Calculated properties

formula & space group & system & method & remark & highest Γ-point phonon frequency [cm-1] & experimental value \\
\hline
LiLaSTe & P3m1 & - & HISS & without LO-TO splitting & 367 & - \\
orthorhombic ZnHgCdS$_{3}$ & No. 25 & - & Stillinger-Weber (force field) & without LO-TO splitting & 440 & - \\
trigonal Hf$_{3}$S$_{2}$Se$_{2}$Te$_{2}$ & No. 156 & -1.5% (0001) biaxial strain & rVV10 & without LO-TO splitting & 288 & - \\
orthorhombic Al$_{2}$GaCuLa & No. 44 & - & GGA-PBEsol & without LO-TO splitting & 331 & - \\
tetragonal CuRuHfSi$_{2}$ & No. 119 & +0.75% (001) biaxial strain & r2SCAN meta-GGA & without LO-TO splitting & 534 & - \\
cubic NiZn$_{3}$Ru$_{4}$P$_{4}$ & No. 215 & - & GGA-PBEsol & without LO-TO splitting & 398 & - \\
orthorhombic In$_{3}$BSbAs$_{3}$ & No. 38 & - & optPBE-vdW & without LO-TO splitting & 474 & - \\
tetragonal Ta$_{2}$BaK$_{2}$O$_{7}$ & No. 139 & at 4 GPa & GGA-PBEsol & without LO-TO splitting & 821 & - \\
orthorhombic GaTi$_{3}$C & No. 63 & - & HSE06 hybrid DFT & without LO-TO splitting & 655 & - \\
CuAl2-type FeGe$_{2}$ & - & uniaxially strained by -1.6% along [001] & PET-OMat-S (machine-learned potential) & without LO-TO splitting & 304 & - \\
cubic Zn$_{2}$AuZr & No. 225 & - & HSE06 hybrid DFT & without LO-TO splitting & 214 & - \\
Ta5Sn & Cmmm & - & r2SCAN meta-GGA & without LO-TO splitting & 211 & - \\
PdSi2 & I4/mcm & on the lattice of CoSi2 & HSE06 hybrid DFT & without LO-TO splitting & 560 & - \\
monoclinic As$_{3}$PS$_{6}$ & No. 6 & - & PET-OMat-S+D3(BJ) (machine-learned potential) & doubtful: it relaxed to a cell whose proportions differ from the given one's by over 8%; without LO-TO splitting & 430 & - \\
hexagonal SnAlBa & No. 187 & - & r2SCAN meta-GGA & without LO-TO splitting & 310 & - \\
rhombohedral ZrS$_{2}$ & No. 166 & keeping the ZrSe$_{2}$ lattice & r2SCAN+rVV10 & without LO-TO splitting & 306 & unstrained ZrS2 (P-3m1): highest zone-centre phonon 335 cm⁻¹ (Raman at room temperature) \\
monoclinic Al$_{2}$CaSrSi$_{2}$O$_{8}$F$_{2}$ & No. 5 & -1.5% (010) biaxial strain & r2SCAN meta-GGA & without LO-TO splitting & 974 & - \\
orthorhombic NiSc$_{2}$As & No. 38 & -2% (001) biaxial strain & r2SCAN meta-GGA & without LO-TO splitting & 278 & - \\
tetragonal CaBaSbF & No. 129 & - & GGA-PBEsol & without LO-TO splitting & 233 & - \\
Y2Sc2CSb2 & I4/mmm & - & GGA-PBEsol & without LO-TO splitting & 505 & - \\
tetragonal Cu$_{2}$MgCa$_{3}$ & No. 123 & +0.5% (100) biaxial strain & PET-OMat-S (machine-learned potential) & without LO-TO splitting & 194 & - \\
rhombohedral AlScN$_{2}$ & No. 166 & at 5 GPa & PET-OMAD-S (machine-learned potential) & without LO-TO splitting & 682 & - \\
rhombohedral Cd$_{5}$SSe$_{3}$Te & No. 160 & uniaxially strained by -1.2% along [11-20] & Stillinger-Weber (force field) & without LO-TO splitting & 354 & - \\
tetragonal CsRbSe & No. 129 & - & PET-OMat-S (machine-learned potential) & without LO-TO splitting & 119 & - \\
trigonal WZr$_{2}$N$_{3}$ & No. 164 & - & GGA-PBEsol & without LO-TO splitting & 546 & - \\
CaCoS2O8 & C2/m & - & HSE06 hybrid DFT & without LO-TO splitting & 1265 & - \\
hexagonal Ag$_{5}$Sr & No. 191 & keeping the SrMg$_{5}$ lattice & DFT-LDA & without LO-TO splitting & 114 & - \\
tetragonal GaIn$_{3}$Sb$_{4}$ & No. 121 & - & GGA-PBEsol & without LO-TO splitting & 202 & - \\
rutile VO2 & P42/mnm & -0.75% biaxial strain in the (110) plane & HSE06 hybrid DFT & doubtful: the result may have an error that comes from the set-up or the analysis; without LO-TO splitting & 808 & unstrained VO2 (low-temperature phase, P21/c): highest zone-centre phonon 710 cm⁻¹ (infrared-active, E perpendicular to a_m, infrared spectroscopy) \\
cubic AgAuSrBa & No. 216 & - & HISS & without LO-TO splitting & 108 & - \\
hexagonal W$_{2}$GeC & No. 194 & - & PET-OMat-S (machine-learned potential) & without LO-TO splitting & 585 & - \\
YSi2 & P6/mmm & +1.6% uniaxial strain along [0001], other dimensions held & r2SCAN meta-GGA & without LO-TO splitting & 403 & - \\